Computed values

* NaMn3Ru3P4 (space group P-6m2): DFT (PBE) cell volume per atom 13.5 Å³/atom
* BeIn2I6 (space group P1): DFT (PBEsol) cell volume per atom 39.7 Å³/atom
* tetragonal SrZrO3 (space group I4/mcm): DFT (r2SCAN) cell volume per atom 13.9 Å³/atom; vs observed: SrZrO3 (Pnma): volume = 13.79 Å³/atom (diffraction)
* YCu2Br6 (space group C2/m): r2SCAN+rVV10 cell volume per atom 27.1 Å³/atom
* PCl5 (space group Cmm2): r2SCAN+D4 cell volume per atom 28.7 Å³/atom
* Pa2O4Se (space group R-3m): DFT (r2SCAN) cell volume per atom 14.3 Å³/atom
* LaFe2P2 (space group I4/mmm): DFT (PBE) cell volume per atom 15.9 Å³/atom
* LaAuSi (space group Pmmm): DFT (r2SCAN) cell volume per atom 23.3 Å³/atom